## Cr3Mo3Si2 in R-3, rhombohedral, under 7.5 GPa
OFR2 results
cell volume per atom: 13 Å³/atom

## VO2(R), under +4.5% shear between [001] and [100]
r²SCAN results
average nearest-neighbor distance: 1.890 Å
shortest center-to-vertex distance in the O coordination polyhedron: 1.890 Å
maximum first-shell bond length around oxygen: 1.930 Å

## Mn2Fe3Ga3 in Pmmm, orthorhombic
MACE-MPA-0 (machine-learned potential) results
lowest zone-centre optic mode frequency (negative when imaginary): 103.5 1/cm

## Cd3HgZn4Te8 in R3m
PET-OMat-S (machine-learned potential) results
cell volume per atom: 33 Å³/atom

## MgIr2Ge2 in Pmmn, orthorhombic
r2SCAN+rVV10+SOC results
ΔHf: -0.3 eV per atom

## Na2LiSbS4 in I-4, tetragonal
LDA results
cell volume per atom: 22 Å³/atom

## Mo2CrMn in Fm-3m, cubic
r²SCAN results
DOS within ~0.2 eV of EF: 0.920 states/eV per atom
avg. Fermi velocity vF: 3.397 10⁵ m/s
Hill-averaged shear modulus GH: 110.8 GPa
modulus of elasticity (Hill average): 293.1 GPa
C11: 449.8 GPa
C12: 189.7 GPa

## TiTaCo3Ir in R3m, rhombohedral
r2SCAN+rVV10 results
cell volume per atom: 13 Å³/atom

## Li2ZnBr2I2 in P1, triclinic, -1% uniaxial deformation along [010]
r2SCANh results
calculated lowest direct bandgap: 4.610 eV

## C3S8 in P-1, triclinic
MACE-MPA-0+D3(BJ) (machine-learned potential) results
remark: without LO-TO splitting
ω_max(Γ): 1392 1/cm

## Mg2CoCu3O6 in Pm, spins up-up-down
r²SCAN results
DOS within ~0.4 eV of EF: 0.289 states/eV per atom
DOS spin polarization near EF: -5.66 %
maximum local spin moment: 2.465 μB

## In5P2Bi2Sb in C2, monoclinic
SG4 results
calculated band gap: 0.0 eV

## Cu3AsSSe3 in Cm, monoclinic
PET-OMat-S (machine-learned potential) results
ΔHf: -0.2 eV per atom

## MgSi2 in P4_2/mnm, tetragonal
LDA results
DOS within ~0.2 eV of EF: 0.498 states/eV per atom

## LaAuGa6 in P4/mmm, -1.5% biaxial strain in the (001) plane
r²SCAN results
strain along the (001) plane normal: 1.389 %

## LuGaB2O6 in R-3, rhombohedral
r²SCAN results
cell volume per atom: 10 Å³/atom

## VCo3B2 in P6/mmm, hexagonal
LDA results
DOS within ~0.2 eV of EF: 0.813 states/eV per atom

## LaYAl2O6 in P-3m1
MACE-MPA-0 (machine-learned potential) results
lowest zone-centre optic mode frequency (negative when imaginary): 98.59 1/cm

## La2P in I4/mmm, -1.5% biaxial strain in the (001) plane
r²SCAN results
calculated band gap: 0.0 eV

## HfZrTi2Se8, 2D sheet
PBEsol results
vacuum work function: 5.3 eV

## MgNi2Cl6 in C2/m
LDA results
remark: doubtful: it includes the strain energy of another functional's geometry
ΔHf: -1.3 eV per atom

## Zr4B3C in Pm-3m, cubic
LDA results
DOS within ~0.2 eV of EF: 0.492 states/eV per atom

## TiAg in P4/mmm
PBEsol results
ΔHf: 0.0 eV per atom
lab value: TiAg (P4/nmm): formation enthalpy -3.199 kJ/mol, or -0.01658 eV/atom (powder, direct synthesis calorimetry)

## C12H12N2Te2 in P-1, triclinic
r2SCAN+D3(BJ) results
remark: without LO-TO splitting
ω_max(Γ): 3198 1/cm

## LuScCu2O2Se2 in P4mm, tetragonal, -1.5% uniaxial deformation along [110]
mBJ results
optical absorption threshold at 10 per micron: 2.425 eV
reflectivity R(λ = 589 nm): 26.51 %
589 nm refractive index: 3.123
imaginary part of the refractive index at 589 nm: 0.011
193 nm refractive index: 2.560
imaginary part of the refractive index at 193 nm: 1.828

## ilmenite-type ZnTiO3, +0.5% uniaxial deformation along [0001]
PET-OMat-S (machine-learned potential) results
cell volume per atom: 11 Å³/atom

## C8H26Al2N4 in P-1, triclinic
rSCAN results
conduction-band effective mass: 1.11 m_e

## Mg4PdCu3 in P4/mmm
r2SCAN-L results
cell volume per atom: 15 Å³/atom

## Pb3F4Br2 in P-3m1, trigonal
PBEsol results
remark: doubtful: two programs disagree under PBEsol
mh* (harmonic average over directions): 3.740 m_e
Hill-averaged Poisson ratio: 0.291

## CaTiGe2O7 in C2, monoclinic, (001) plane strained biaxially by +0.5%
vdW-DF-C09 results
calculated lowest direct bandgap: 3.251 eV

## ordered GeTe0.5Se0.5 in P4/mmm, tetragonal, -0.5% uniaxial deformation along [110]
LDA results
strain-induced change in total energy: 0.423 meV/atom
axial stress under uniaxial loading (tensile positive): -1.031 GPa

## AgNi2IO6 in R3, rhombohedral, (0001) plane strained biaxially by -1%
PBEsol results
remark: not the ground state
net spin moment: 0.4 μB per atom